{"compound": "BiSbSeTe₂", "system": "Sn_{Bi} in a sheet, substituted fraction x = 1/4", "method": "PBE+D3", "work function Φ [eV]": 4.83}
{"compound": "rock salt NdO", "method": "DFT (PBE)", "a-axis length [Å]": 5.035, "density [g/cc]": 8.340, "avg. NN distance r_NN [Å]": 2.517, "minimum interatomic distance [Å]": 2.517, "measured": "a = 5.007 Å (rocksalt, 300 K, powder XRD)"}